| Crystal | Space group | System | Theory | Remark | Result | experimental value |
|---|---|---|---|---|---|---|
| NO3Y3 | #166 | neutral O vacancy (V_{O}), 28-atom cell | MGGAC | - | theoretical widest gap near the Fermi level 1.472 eV; theoretical gap between filled and empty levels 1.472 eV | - |
| Ir7Rh2 | P-31m | (11-20) surface, 9.4 Å film | vdW-DF2 | - | theoretical band gap 0.00 eV | - |
| Ca3Ga3PtSn2 | #189 | - | PBEsol | - | density of states within about 0.2 eV of the Fermi level 0.299 states/eV per atom; shear modulus (Hill average) 35.65 GPa; Young's modulus (Hill average) 89.45 GPa; elastic constant C11 91.22 GPa; elastic constant C12 41.57 GPa; elastic constant C13 42.39 GPa | - |
| AuMoV2 | #123 | (110) surface plane, 8.8 Å film | r2SCAN+D3(BJ)+SOC | - | surface energy 2.65 J/m² | - |
| FeNb2Ta3 | #65 | - | PBEsol | - | lowest optical phonon at the zone centre (negative if imaginary) 102.6 cm⁻¹ | - |
| AlCd3InO6 | #160 | neutral Cd vacancy (V_{Cd}) (site 3 of 3), 33-atom cell | AM05 | doubtful: the moment doesn't fit the electron count, so bands are partly filled on this k-mesh | net spin moment of the cell 1.751 μB; largest spin moment on one atom 0.409 μB | - |
| Ga2GeMgN4 | #25 | - | PBEsol | - | hole mass (harmonic mean over directions) 1.227 m_e; median energy of the optical transitions 6.994 eV | - |
| InNbO4 | P2/c | (010) surface, 11.6 Å film | HSE03 | - | theoretical band gap 4.61 eV | - |
| Ir2Pt | I4/mmm | (100) surface, 8.2 Å film | r²SCAN | - | density of states within about 0.2 eV of the Fermi level 1.231 states/eV per atom | - |
| CoO6Sr2Te | #14 | - | PBEsol | - | largest spin moment on one atom 2.498 μB | ordered moment 2.15 μB (for Co, at 2.9 K, by neutron diffraction, on a powder) |
| SiTiW | #62 | (001) surface plane, 8.0 Å film | r²SCAN | - | mean distance to the nearest neighbour 2.520 Å; distance between the film's outermost nuclei 6.440 Å; shortest distance between two atoms 2.478 Å | - |
| ordered Cd0.5Zn0.5Se0.75Te0.25 | #6 | neutral Te on the Zn site (Te_{Zn}) (site 2 of 4), 32-atom cell, from the pure elements | MACE-MPA-0 (machine-learned potential) | - | formation energy 2.63 eV | - |